First-principles data

With HSE06, we obtain for Heusler MnCo2Sn (remark: doubtful: it includes the strain energy of another functional's geometry) an energy of formation of -0.1 eV/atom. In experiments on it, the formation enthalpy is -62.41 kJ/mol (powder, 298 K, high-temperature direct synthesis calorimetry).
Calculations on Nb1 S1 Se1 in P-3m1 (2/2 superlattice) with GFN1-xTB (tight binding) yield a density of states within about 0.4 eV of the Fermi level of 0.988 states/eV per atom.
Calculations on intermetallic BaMg2CuIn in I4mm with PBEsol yield an energy of formation of -0.2 eV/atom.
Calculations on ordered MoAs0.5P0.5 in Pmm2 (1/1 superlattice) with MACE-MPA-0 (machine-learned potential) yield an energy of formation of -0.4 eV/atom.